First-principles data

RPBE gives an O dopant on a N site (site 5 of 6) in InGaN$_2$ [No. 156] (1 out of 18) a calculated widest gap near the Fermi level of 0.304 eV and a calculated gap between filled and empty levels of 0.000 eV. In experiments on In0.5Ga0.5N (alloy, wurtzite, P63mc), the band gap is 1.75 eV (film, 295 K, optical absorption).
GGA-PBEsol predicts that a thin film exposing the (110) face of tungsten (W) (around 11 angstroms thick, outermost tungsten swapped out for titanium) has a magnetic moment of 0.1 μB/atom.